intermetallic PdAu$_2$Sn$_4$ (space group P$\bar{1}$, triclinic) was studied in MS0, where its electronic density of states near the Fermi level (within about 0.4 eV) equals 0.342 states/eV per atom. Within HSE06 hybrid DFT, Nb$_2$CN (space group P$\bar{6}$m2, hexagonal) is found to have a calculated band gap of 0.00 eV. In the lab, CdSe (P63mc) shows an ionisation energy of 6.65 eV. wurtzite CdSe(10$\bar{1}$0) surface (space group P6$_3$mc, hexagonal) (7.5 Å film) was studied in DFT (PBEsol), where its E$_{vac}$ − E$_{VBM}$ equals 5.70 eV. Within r2SCAN meta-GGA, a Cl$_\text{S}$ center in BaCu$_3$S$_3$ (barium copper sulfide) (space group R$\bar{3}$, rhombohedral) (1 in 12) (remark: doubtful: the average over energy may be far from the value at the Fermi level itself, and can even change the other way) is found to have an electronic density of states near the Fermi level (within about 0.4 eV) of 0.501 states/eV per atom. TaVSn2Se8 (space group P-1) was studied in rVV10, where its calculated band gap equals 0.00 eV. The (100) surface plane of CdHg$_2$S$_3$ (cadmium mercury sulfide) (space group Imm2, orthorhombic) (8.3 Å film) was studied in HSE06 hybrid DFT, where its calculated band gap equals 1.83 eV. Within PET-OMat-S (machine-learned potential), Rb2CdPb (space group Cmcm) is found to have a ΔH$_f$ of -0.17 eV atom⁻¹. A Ni$_\text{Cu}$ center in chalcopyrite CuAlSe$_2$ (25% Ni) was studied in DFT-LDA, where its total spin moment per cell equals 1 μB and its largest atomic spin magnetic moment equals 0.722 μB. Sc$_5$AlN$_6$ (scandium aluminum nitride) (space group Pmmm, orthorhombic) was studied in DFT-LDA, where its calculated gap between the highest occupied and lowest unoccupied levels equals 0.039 eV. Within HSE03, MgBeSi2AsP3 (space group P1) is found to have a V/N of 19.2 Å³/atom. Within PET-OMat-S (machine-learned potential), intermetallic HfPt$_6$Ag (space group P4/mmm, tetragonal) is found to have a V/N of 16.2 Å³/atom. intermetallic HfPtZn (space group P$\bar{6}$2m, hexagonal) was studied in rMS-RPBEl (remark: doubtful: it includes the strain energy of another functional's geometry), where its ΔH$_f$ equals -0.85 eV atom⁻¹. intermetallic MnRuNiAl (space group F$\bar{4}$3m, cubic) was studied in r2SCAN meta-GGA, where its magnetic moment per atom equals 1.02 μ_B/atom. Within DFT (PBEsol), ScInSi2O7 (space group C2) is found to have a ΔH$_f$ of -2.81 eV atom⁻¹. Cd2HgC3N6 (space group C2/m) was studied in PBEsol+D3(BJ) (remark: doubtful: it includes the strain energy of another functional's geometry), where its ΔH$_f$ equals 0.20 eV atom⁻¹. Within r2SCAN meta-GGA, Pd substituting for Ru (site 1 of 4) in Ru4Rh3Co5 (space group P3m1) (8.33% Pd) is found to have an electronic density of states near the Fermi level (within about 0.4 eV) of 1.046 states/eV per atom, a spin polarization around the Fermi energy of -7.59 %, a total spin moment per cell of 32.29 μB and a largest atomic spin magnetic moment of 2.078 μB. Ag$_2$SiTe$_3$(010) surface (space group P2$_1$/c, monoclinic) (7.3 Å film) was studied in DFT (PBEsol), where its E$_{surf}$ equals 0.23 J/m^2. intermetallic HfAgZn (space group P$\bar{6}$2m, hexagonal) was studied in MACE-MPA-0 (machine-learned potential), where its V/N equals 17.9 Å³/atom. In the lab, Yb3SnO (Pm-3m) shows a = 4.837 Å (diffraction). Within r2SCAN meta-GGA, inverse perovskite Yb$_3$SnO (remark: doubtful) is found to have a unit cell dimension a of 4.758 Å. Within r2SCAN meta-GGA, Zn substituting for Ag in AgCuIn2Te4 (space group I-42m) (1 in 4) is found to have a unit cell dimension a of 6.398 Å, a length of lattice vector c of 12.59 Å, a mean dopant-site bond length (CN = 4) of 2.703 Å and a volume change per atom of 0.333 %. Within r2SCAN meta-GGA, intermetallic SrMg$_5$ (space group P6/mmm, hexagonal) is found to have a unit cell dimension a of 6.191 Å and a length of lattice vector c of 5.036 Å. A sheet of PbZnTe2 (space group R3m) (3 layers) was studied in HSE06+D3 (remark: doubtful), where its E$_{vac}$ − E$_{VBM}$ equals 5.55 eV. A Sn$_\text{Li}$ center in Li$_2$O (lithium oxide) (space group Fm$\bar{3}$m, cubic) (3.12% Sn) was studied in r2SCAN meta-GGA, where its total spin moment per cell equals 1 μB and its largest atomic spin magnetic moment equals 0.124 μB. Y$_4$ZnC$_2$Bi(11$\bar{2}$0) surface (space group P$\bar{6}$m2, hexagonal) (7.2 Å film) was studied in r2SCAN meta-GGA, where its calculated band gap equals 0.00 eV.